We ran DFT-PBEsol on a thin (111)-oriented layer of HfIr3 (thickness: approx. 9 Å) and found that its lattice parameter a is 5.545 Å, its nearest-neighbor distance averaged over all atoms is 2.718 Å and its thickness between the outermost atoms is 6.776 Å.
We ran DFT-PBEsol on germanium at the silicon position (Ge_Si) in CrB-type CaSi in Cmcm, orthorhombic (1 of 16 replaced) and found that its lattice parameter a is 4.482 Å, its b is 10.66 Å, its unit-cell parameter c is 3.873 Å, its average distance from the dopant site to its 2 nearest neighbors is 2.495 Å and its atomic volume change ΔΩ/Ω0 is 0.251 %.
When gallium at the zinc position (Ga_Zn) (site 3 of 3) in monoclinic Mg2CdZn3O6 in Cm, monoclinic (16.7% Ga-doped) is calculated with DFT-PBEsol, the lattice parameter a is 12.09 Å, the b is 3.301 Å, the unit-cell parameter c is 7.828 Å, the average distance from the dopant site to its 4 nearest neighbors is 1.892 Å and the atomic volume change ΔΩ/Ω0 is 0.702 %.
When O substituting for N (next to 6 W) in Ta2W3CN4 in P-6m2 (8.33% O) is calculated with DFT (r2SCAN), the lattice parameter a is 2.918 Å, the unit-cell parameter c is 14.62 Å, the average distance from the dopant site to its 6 nearest neighbors is 2.360 Å and the atomic volume change ΔΩ/Ω0 is 1.526 %.
When zinc at the indium position (Zn_In) (site 1 of 3) in triclinic InGaSb2 in P1, triclinic (1 of 6 replaced) is calculated with DFT-PBEsol, the lattice parameter a is 4.389 Å, the b is 7.725 Å, the unit-cell parameter c is 11.74 Å, the average distance from the dopant site to its 4 nearest neighbors is 2.622 Å and the atomic volume change ΔΩ/Ω0 is -2.523 %.
When tin at the germanium position (Sn_Ge) (next to 1 Ge and 3 Si) in trigonal Ge3Si3C2 in P3m1, trigonal (1 of 12 replaced) is calculated with DFT (r2SCAN), the lattice parameter a is 3.553 Å, the unit-cell parameter c is 11.98 Å, the average distance from the dopant site to its 4 nearest neighbors is 2.459 Å and the atomic volume change ΔΩ/Ω0 is 1.689 %.
We ran DFT-PBE on MgZnO2 in P3m1 and found that its lattice parameter a is 3.280 Å and its unit-cell parameter c is 10.55 Å.
When α-MnTe is calculated with DFT-PBE (remark: not the ground state), the lattice parameter a is 4.228 Å, the unit-cell parameter c is 5.925 Å, the calculated density is 6.607 g/cm^3, the nearest-neighbor distance averaged over all atoms is 2.856 Å and the minimum distance between any two atoms is 2.856 Å. Measurements on it find a = 4.12, c = 6.69 Å (NiAs type) and a density of 6.2 g/cm³ (hexagonal).
When NaCl-type GaN is calculated with DFT-PBEsol, the lattice parameter a is 4.221 Å, the calculated density is 7.397 g/cm^3, the nearest-neighbor distance averaged over all atoms is 2.110 Å and the Ga–neighbour distance averaged over the 6 closest atoms is 2.110 Å. Experiment gives GaN (wurtzite, P63mc) a density of 6.15 g/cm³ (300 K).
We ran DFT-PBE on TiAs in P63/mmc and found that its lattice parameter a is 3.653 Å, its unit-cell parameter c is 12.10 Å, its calculated density is 5.831 g/cm^3, its nearest-neighbor distance averaged over all atoms is 2.569 Å and its minimum distance between any two atoms is 2.542 Å. When it is measured, a = 3.642, c = 12.092 Å (powder XRD).
When tin at the arsenic position (Sn_As) in tetragonal In2PAs in P-4m2, tetragonal (12.5% Sn-doped) is calculated with DFT-PBEsol, the lattice parameter a is 4.246 Å, the unit-cell parameter c is 6.026 Å, the average distance from the dopant site to its 4 nearest neighbors is 2.728 Å and the atomic volume change ΔΩ/Ω0 is 1.444 %.
We ran DFT-PBE on rhombohedral InGaAl2Se6 in R3, rhombohedral and found that its lattice parameter a is 6.626 Å and its unit-cell parameter c is 17.96 Å.
When nitrogen at the oxygen position (N_O) (4-fold site) in hexagonal RhAlO3 in P63/mmc, hexagonal (16.7% N-doped) is calculated with DFT-PBEsol, the lattice parameter a is 3.110 Å, the unit-cell parameter c is 11.86 Å, the average distance from the dopant site to its 4 nearest neighbors is 2.013 Å and the atomic volume change ΔΩ/Ω0 is 0.552 %.
When C15 ScIr2 is calculated with DFT-PBE, the lattice parameter a is 7.404 Å. As measured, ScIr2 (Fd-3m) has a = 7.348 Å (C15).
We ran DFT-PBE on Cl substituting for Se in Cu3SSe2 in Cmcm (1 in 12) and found that its lattice parameter a is 3.847 Å, its b is 6.923 Å, its unit-cell parameter c is 17.24 Å, its average distance from the dopant site to its 4 nearest neighbors is 2.548 Å and its atomic volume change ΔΩ/Ω0 is 0.577 %.
We ran DFT-PBE on P substituting for Si in SnGe6Si in P3m1 (1 in 4) and found that its lattice parameter a is 4.135 Å, its unit-cell parameter c is 13.48 Å, its average distance from the dopant site to its 4 nearest neighbors is 2.501 Å and its atomic volume change ΔΩ/Ω0 is 0.121 %.